crystal; symmetry; system; theory; remark; result; experiment
Zr3Mn3Sn2; P-6m2; on the lattice of Ti3Mn3Sn2; AM05; -; "density of states within about 0.2 eV of the Fermi energy 1.080 states/eV per atom; near-EF spin polarization -0.54 %; largest local spin magnetic moment μ_spin 2.077 μ_B"; -
Al2SeS; -; two-dimensional structure, under an in-plane biaxial strain of -0.75%; MACE-MPA-0 (machine-learned potential); -; "energy relative to the unstrained structure 1.130 meV atom⁻¹; mean in-plane 2D stress (positive = tensile) -0.852 N/m"; -
NaLaTi2O6 (sodium lanthanum titanate); Pmm2, #25; under 5 GPa pressure; DFT-LDA; -; atomic volume 11.0 Å³ per atom; -
CuPt-ordered In2PAs; -; -; MACE-MPA-0 (machine-learned potential); -; incompressibility 60 GPa; -
Ca2BiNbO6; I4/m; -; MACE-MPA-0 (machine-learned potential); -; heat of formation -2.48 eV/atom; -
Ga3InSe3S; P3m1, #156; -2% equibiaxial strain in (0001); r2SCAN+rVV10; -; theoretical band-gap energy 1.73 eV; -
InSbSeTe2; -; two-dimensional structure, under an in-plane biaxial strain of +0.5%; LAK; doubtful; ionization potential 5.61 eV; -
NbCrN2; P4/mmm, #123; -; PW91; -; magnetic moment 0.58 μB per atom; -
ZnSiN2 (zinc silicon nitride); R3m, #160; -; TPSS; -; theoretical band-gap energy 0.77 eV; -
GeSiN2O; Cm; +3% uniaxial strain along [010]; CHGNet 0.3.0+D3(BJ) (machine-learned potential); -; "energy relative to the unstrained structure 5.034 meV atom⁻¹; stress along the uniaxial loading direction (positive for tension) 4.331 GPa"; -
Ta2HfCN2; P3m1, #156; -; PET-OMAD-S (machine-learned potential); -; "C44 186.2 GPa; Poisson's ratio (Voigt–Reuss–Hill average) 0.285; longitudinal sound velocity vl (polycrystalline) 5.603 km/s; transverse elastic wave velocity in the polycrystal 3.071 km/s; Debye temperature ΘD from the average sound velocity 459.0 K"; -
HfZrSi2; Pmc2_1, #26; -; LAK; -; density of states within about 0.2 eV of the Fermi energy 0.206 states/eV per atom; -
AlGaP2; P-4m2, #115; uniaxially strained by +0.8% along [100]; r2SCAN+D3(BJ); -; "energy relative to the unstrained structure 0.554 meV atom⁻¹; stress along the uniaxial loading direction (positive for tension) 1.125 GPa"; -
HgCd4Mg3Se8; Pm, #6; -; PW91; -; theoretical band-gap energy 0.88 eV; -
MoWSe4; P-6m2, #187; -1% equibiaxial strain in (0001); DFT-LDA; -; theoretical band-gap energy 0.88 eV; Mo0.5W0.5Se2 (monolayer, P63/mmc): optical gap 1.57 eV (monolayer, 300 K, photoluminescence)
thortveitite-type In2Ge2O7; C2/m; +1.5% biaxial strain in the (001) plane; HSE06@PBE; -; theoretical band-gap energy 3.63 eV; unstrained In2Ge2O7 (C2/m): band gap 4.43 eV
MnFe2Si; Fm-3m; +2% uniaxial strain along [111]; DFT (PBE); -; magnetic moment 0.75 μB per atom; unstrained MnFe2Si (L2_1, Fm-3m): saturation moment per atom 0.6 μB (5 K, bulk, prepared at 900 C)
CdPbS2; Cm, #8; under 0.5 GPa pressure; r2SCAN+rVV10; -; theoretical band-gap energy 0.00 eV; -
InSc2YN4; I4/mmm, #139; uniaxially strained by -2.4% along [110]; DFT (PBE); -; mean strain normal to the load axis 0.548 %; -
Cs2CuInI6; Fm-3m; -; PBE+D3; -; atomic volume 40.4 Å³ per atom; -
Cd2BaPAs; P4mm, #99; -; DFT (PBEsol); -; atomic volume 28.9 Å³ per atom; -
Ta2SnCGe2; P3m1, #156; -; rev-vdW-DF2; -; density of states within about 0.2 eV of the Fermi energy 0.534 states/eV per atom; -
Hg2AsCl; P3m1, #156; -; DFT (PBE); doubtful; average nearest-neighbour interatomic distance 2.672 Å; -
SnTiS2Se2; P3m1, #156; -; HSE06 hybrid DFT; doubtful: the step to a band edge, which was taken from another method's bands, may not hold here; theoretical minimum direct band gap 0.943 eV; -